SrAu2 in P6/mmm
functional: PET-OMat-S (machine-learned potential)
remark: without LO-TO splitting
top optical phonon: 121 cm⁻¹

BaPtSi3 in I4mm, -3% biaxial strain in the (001) plane
functional: DFT-PBEsol
remark: without LO-TO splitting
top optical phonon: 356 cm⁻¹

Ag₄TeO₅ in I4/m
functional: PET-OMAD-S (machine-learned potential)
remark: without LO-TO splitting
top optical phonon: 647 cm⁻¹

epsilon-FeSi, at 12 GPa
functional: DFT-PBEsol
remark: without LO-TO splitting
top optical phonon: 514 cm⁻¹
experiment: FeSi (cubic B20, P213) at ambient pressure: highest zone-centre phonon = 454 cm⁻¹ (single crystal, 4 K, far-infrared reflectivity)

C₁₀H₁₆O₅ in P1
functional: rVV10
remark: without LO-TO splitting
top optical phonon: 3345 cm⁻¹

SrTl2P2 in P63/mmc
functional: PET-OMAD-S+D3(BJ) (machine-learned potential)
remark: without LO-TO splitting
top optical phonon: 254 cm⁻¹

ScNiZnAl in F-43m
functional: MACE-MPA-0 (machine-learned potential)
remark: without LO-TO splitting
top optical phonon: 260 cm⁻¹

ZrPd2Cu in I4/mmm
functional: SevenNet-l3i5 (machine-learned potential)
remark: without LO-TO splitting
top optical phonon: 185 cm⁻¹